First-principles data

HSE gives a P atom occupying a S lattice site (P_S) (site 2 of 4) in a sheet of ZrHf4S8Te2 (1/24 substitution) a calculated widest gap near the Fermi level of 0.507 eV and a calculated gap between filled and empty levels of 0.000 eV.
GGA-PBEsol gives Na2MgSnSe4 (space group I-4) a calculated widest gap near the Fermi level of 1.653 eV and a calculated gap between filled and empty levels of 1.653 eV.
r²SCAN predicts that a Ga atom occupying a Cu lattice site (Ga_Cu) (site 1 of 2) in kesterite ZnCu2GeS4 (space group I-4, #82) (1/8 substitution) has a calculated widest gap near the Fermi level of 0.483 eV and a calculated gap between filled and empty levels of 0.000 eV. In experiments on undoped ZnCu2GeS4 (I-4), the band gap is 2.07 eV (300 K, optical transmission).
HSE12 predicts that a neutral Kr interstitial in K7TaAs4 (space group Pmn21) (24-atom cell) has a calculated widest gap near the Fermi level of 2.142 eV and a calculated gap between filled and empty levels of 2.142 eV. Experiment gives undoped K7TaAs4 (Pmn21) a band gap of 1.8 eV.
B3PW91 gives SnZrS3Se (space group C2/m, #12) a calculated widest gap near the Fermi level of 1.096 eV and a calculated gap between filled and empty levels of 1.096 eV.
HISS gives a Sn atom occupying a Sc lattice site (Sn_Sc) (site 3 of 3) in Sc2Se3 (space group R-3, #148) (1/16 substitution) a calculated widest gap near the Fermi level of 0.971 eV, a calculated gap between filled and empty levels of 0.483 eV, a net spin moment of the cell of 1 μB and a largest spin moment on one atom of 0.217 μB. Experiment gives undoped Sc2Se3 (Fddd) a band gap of 2.13 eV.
GGA-PBEsol predicts that MgCuInTe3 (space group Cm) has a calculated widest gap near the Fermi level of 0.463 eV and a calculated gap between filled and empty levels of 0.463 eV.
DFT-LDA gives the neutral S self-interstitial (S_i) in CaSb2S4 (space group P1, #1) (simulation box of 28 atoms) a calculated widest gap near the Fermi level of 1.073 eV and a calculated gap between filled and empty levels of 1.073 eV.
SCAN0 predicts that a Cd atom occupying a Hg lattice site (Cd_Hg) in cinnabar (HgS) (8.33% Cd doping) (remark: doubtful: differences from other cells or methods may come from unequal k-meshes, smearings or other settings) has a calculated widest gap near the Fermi level of 2.995 eV and a calculated gap between filled and empty levels of 2.995 eV. In the lab, undoped HgS (P3221) shows a band gap of 2.0 eV.
HSE gives Ga substituting for Cu in Cu2HgSiS4 (space group Pmn21) (1 in 8) a calculated widest gap near the Fermi level of 1.104 eV and a calculated gap between filled and empty levels of 0.000 eV.
DD-r2SCANH predicts that the neutral O vacancy (V_O) (site 5 of 5) in Al2Ge2O7 (space group P21/m, #11) (simulation box of 44 atoms) has a calculated widest gap near the Fermi level of 4.915 eV and a calculated gap between filled and empty levels of 4.915 eV.
HSE predicts that Zn2MgO3 (space group C2221, #20) has a calculated widest gap near the Fermi level of 3.268 eV and a calculated gap between filled and empty levels of 3.268 eV. Measurements on Zn2MgO3 (alloy, P63mc) find a band gap of 3.99 eV (film, optical transmission).
r²SCAN gives a Ga atom occupying an In lattice site (Ga_In) (site 2 of 2) in CrIn2ScO6 (space group R3, #146) (1/8 substitution) a calculated widest gap near the Fermi level of 2.027 eV and a calculated gap between filled and empty levels of 2.027 eV.
GW (G0W0@r2SCAN) gives the neutral Se vacancy (V_Se) (site 1 of 4) in Sb6S2Se4Te3 (space group P1, #1) (simulation box of 30 atoms) a calculated widest gap near the Fermi level of 0.656 eV and a calculated gap between filled and empty levels of 0.656 eV.
HSE predicts that an Au atom occupying an Al lattice site (Au_Al) in calcium titanate-type Al2MgO4 (1/12 substitution) has a calculated widest gap near the Fermi level of 3.085 eV and a calculated gap between filled and empty levels of 1.856 eV.
r²SCAN predicts that Mn substituting for Sc in delafossite ScCuO2 (space group R-3m) (1 in 13) has a calculated widest gap near the Fermi level of 1.730 eV and a calculated gap between filled and empty levels of 0.000 eV. In experiments on undoped ScCuO2 (3-layer polytype, R-3m), the optical gap is 3.88 eV (powder, UV-vis absorption spectra).
HSE predicts that Fe substituting for Tc in LiCa2TcH6 (space group Fm-3m) (1 in 4) (remark: doubtful) has a calculated widest gap near the Fermi level of 1.641 eV.
r²SCAN gives the neutral Na vacancy (V_Na) (site 2 of 3) in PuNa5O6 (space group C2/m, #12) (simulation box of 36 atoms) a calculated widest gap near the Fermi level of 1.988 eV and a calculated gap between filled and empty levels of 0.000 eV.
HSE predicts that a Sr atom occupying a Ba lattice site (Sr_Ba) in tetragonal TiBaO3 (12.5% Sr doping) has a calculated widest gap near the Fermi level of 3.375 eV and a calculated gap between filled and empty levels of 3.375 eV. Experiment gives undoped TiBaO3 (tetragonal, P4mm) a band gap of 3.3 eV.
HSE06+D3(BJ) predicts that Cd substituting for Sb (site 4 of 6) in BiInSb6Te12 (space group P1) (1 in 12) has a calculated widest gap near the Fermi level of 0.433 eV and a calculated gap between filled and empty levels of 0.000 eV.
HSE gives a Bi atom occupying a S lattice site (Bi_S) (site 1 of 2) in CdCu2SiS3Te (space group Cm, #8) (1/12 substitution) a calculated widest gap near the Fermi level of 0.527 eV, a calculated gap between filled and empty levels of 0.527 eV, a net spin moment of the cell of 1 μB and a largest spin moment on one atom of 0.223 μB.
HSE predicts that ZnCd5Se5Te (space group Pmm2, #25) has a calculated widest gap near the Fermi level of 1.308 eV and a calculated gap between filled and empty levels of 1.308 eV.
HSE predicts that a S atom occupying an O lattice site (S_O) (site 1 of 2) in ferroelectric CsH2AsO4 (1/16 substitution) has a calculated widest gap near the Fermi level of 5.050 eV and a calculated gap between filled and empty levels of 5.050 eV.
HSE gives a Hg atom occupying a Tl lattice site (Hg_Tl) in CdTlCl3 (space group Imma, #74) (1/6 substitution) a calculated widest gap near the Fermi level of 1.287 eV, a calculated gap between filled and empty levels of 1.160 eV, a net spin moment of the cell of 1 μB and a largest spin moment on one atom of 0.513 μB.